First-principles data

* SnCl2 (Pnma, #62), using the SnBr2 cell parameters: hybrid DFT (HSE06) calculated direct gap E_g,dir 3.710 eV [experiment: unstrained SnCl2 (Pnma): band gap 3.9 eV]
* VPO5 (P4/nmm, #129): HSE06+D3 calculated direct gap E_g,dir 3.390 eV, median of the optical transition energies 8.672 eV
* Mg2CdGeS4 (Cm, #8), ε_biax = +1% in the (001) plane: r2SCAN+rVV10 calculated direct gap E_g,dir 1.036 eV
* InAl2P3 (C2/m, #12): optB86b-vdW calculated direct gap E_g,dir 0.687 eV
* C4HAs5 (P21/c): DFT (LDA) calculated direct gap E_g,dir 0.743 eV
* Cs4Ca2Cl4IBr3 (Amm2, #38): RS-DDH calculated direct gap E_g,dir 6.869 eV
* Hf2Ni2GaBi (P-4m2, #115), using the Hf2Pt2GaBi cell parameters: hybrid DFT (HSE06) calculated direct gap E_g,dir 0.282 eV
* MgMoN2 (P63/mmc, #194): DFT-PBEsol calculated direct gap E_g,dir 1.641 eV
* Be2Sn2P3As (C2, #5): GW (G₀W₀@HSE06) calculated direct gap E_g,dir 1.764 eV
* B1 CaO: HLE17 calculated direct gap E_g,dir 4.876 eV [experiment: smallest direct gap 6.88 eV (NaCl structure, 2 K, at X)]
* C10H12N2O8S2 (P-1, #2), ε_biax = -1% in the (001) plane: HSE06+D3 calculated direct gap E_g,dir 5.191 eV
* CuBS2 (P21, #4), +1.5% strain along [001], no Poisson relaxation: DD-RSH-CAM calculated direct gap E_g,dir 2.685 eV [experiment: unstrained CuBS2 (I-42d): band gap 3.61 eV (powder, UV-Vis diffuse reflectance)]
* NbVO5 (P4/nmm, #129), +2% strain along [001], no Poisson relaxation: GW (G₀W₀@r2SCAN) calculated direct gap E_g,dir 3.257 eV
* C9H5N (P-1, #2): HSE06+D3(BJ) calculated direct gap E_g,dir 3.905 eV
* Ga2Se2Te (I41md, #109), ε_biax = -1.5% in the (001) plane: r2SCANh calculated direct gap E_g,dir 2.636 eV
* S (P21/c, #14), under an applied pressure of 6 GPa: HSE06+D3 calculated direct gap E_g,dir 2.824 eV
* Tl2PdF3Cl (Amm2): hybrid DFT (HSE06) calculated direct gap E_g,dir 3.195 eV
* Hf4ZrS6Se4 (P3m1, #156), under an applied pressure of 0.5 GPa: TPSSh calculated direct gap E_g,dir 1.889 eV
* PdS6Br2 (P-1, #2), uniaxial strain ε = +0.5% along [001]: TASK calculated direct gap E_g,dir 1.385 eV
* In3Ga2AlP6 (Pm, #6): WC calculated direct gap E_g,dir 1.009 eV
* Rb2PbTe2 (Ibam), +1.5% biaxial strain in the (001) plane: ωB97X calculated direct gap E_g,dir 5.479 eV
* C4H10N4Te2 (P-1, #2), under an applied pressure of 4 GPa: HSE06+D3 calculated direct gap E_g,dir 2.828 eV, hole eff. mass (directional harmonic avg.) 1.163 mₑ
* CSe2 (P42/mnm, #136), +2.25% shear deformation between [110] and [001]: HSEsol calculated direct gap E_g,dir 3.208 eV
* CsKCa2Sb2 (P4mm), on the lattice of CsKCa2Bi2: DFT-PBEsol calculated direct gap E_g,dir 1.470 eV